First-principles data

Crystal  Symmetry  System  Functional  Remark  E_form [eV atom⁻¹]  lab value
Ni₂MgO₄  Fd-3m, cubic  magnetic ordering: ferromagnetic  r2SCAN  doubtful: it includes the strain energy of another functional's geometry  -1.63  -
Nb₂ZrHfSi₄  Pmmm, orthorhombic  -  optB86b-vdW  doubtful: it includes the strain energy of another functional's geometry  -0.40  -
SnBe₂Se₆O  -  sheet  MACE-MPA-0 (machine-learned potential)  -  -0.31  -
Ge₂BiAsTe₅  P3m1, trigonal  P3m1 chemical order, 30% hetero-pairs  LAK  doubtful: it includes the strain energy of another functional's geometry  0.07  -
AgAuTe  Fddd  -  PBEsol  -  0.07  -
anatase HfO₂  -  -  PBE  -  -3.60  HfO2 (P21/c): formation enthalpy = -1145 kJ/mol (298 K, Barin thermochemical tables)
Cd4SeTe3  P4/mmm  -  r2SCAN  -  -0.44  -
MoW₂HfS₈  P-6m2, hexagonal  -  PBE+D3(BJ)  -  -1.04  -
NiCu7In4  P-3m1  -  SCAN  doubtful: it includes the strain energy of another functional's geometry  0.01  -
rutile VO₂  P4₂/mnm, tetragonal  -  r2SCAN  doubtful: it includes the strain energy of another functional's geometry  -2.64  formation enthalpy = -713 kJ/mol (tetragonal)
Lu₂Rb₃P₃  R-3m, rhombohedral  -  revPBE  -  -0.54  -
Al₄TiNi₂Co  Pmmm, orthorhombic  -  PBEsol  -  -0.47  -
NbCoSi₂  Pmmm, orthorhombic  -  PET-OMat-S (machine-learned potential)  -  -0.28  -
Mo₂WNbSe₈  Imm2, orthorhombic  -  PET-OMAD-S (machine-learned potential)  doubtful: it includes the strain energy of another functional's geometry  -0.73  -
ZrAl₂PbO₆  I-42m, tetragonal  -  PBEsol  -  -2.68  -
SnMg₄O₅  R-3m, rhombohedral  -  MACE-MPA-0 (machine-learned potential)  -  -2.39  -
GaSb  P4/mmm, tetragonal  -  LDA  doubtful: it includes the strain energy of another functional's geometry  0.12  GaSb (zincblende, F-43m): formation enthalpy = -44 kJ/mol (298 K)
GaInYP₃  C2/m, monoclinic  -  PBEsol  -  -0.42  -
MnGa  Pm-3m, cubic  -  MACE-MPA-0 (machine-learned potential)  not the ground state  -0.12  -
SnNiCo₂  F-43m, cubic  -  PBEsol  -  0.04  -
BiNaO₃  R3c, rhombohedral  -  LDA  -  -1.35  -
NiMoSi₂  P4/mmm, tetragonal  -  MACE-MPA-0 (machine-learned potential)  -  -0.32  -
Ga₂Tl₂SeTe₃  Cmcm, orthorhombic  -  PET-OMat-S (machine-learned potential)  -  -0.42  -
InBN₂  P3m1, trigonal  -  MS2  -  0.16  -
ordered Hf₀.₂₅Zr₀.₇₅Se₂  Pmmm, orthorhombic  -  SevenNet-l3i5 (machine-learned potential)  -  -1.08  -
In₂CuAg₅  Pmm2, orthorhombic  -  PBEsol  -  -0.03  -
Mo2TeSe  P3m1  -  LDA  doubtful: it includes the strain energy of another functional's geometry  0.07  -
Ru₂PbSrO₆  I-42m, tetragonal  -  vdW-DF-cx  doubtful: it includes the strain energy of another functional's geometry  -1.59  -
Ba4HgCdSn2  R-3m  -  r2SCAN  -  -0.69  -
Ge₄P₂BrI  Cm, monoclinic  -  PET-MAD-S 1.6 (machine-learned potential)  -  0.05  -
ReSnS₄  P2/m, monoclinic  -  LDA  -  -0.52  -
M-TaYO₄  -  -  MS2  doubtful: it includes the strain energy of another functional's geometry  -3.43  formation enthalpy = -2067 kJ/mol, or -3.571 eV/atom (powder, 298 K, oxide melt solution calorimetry)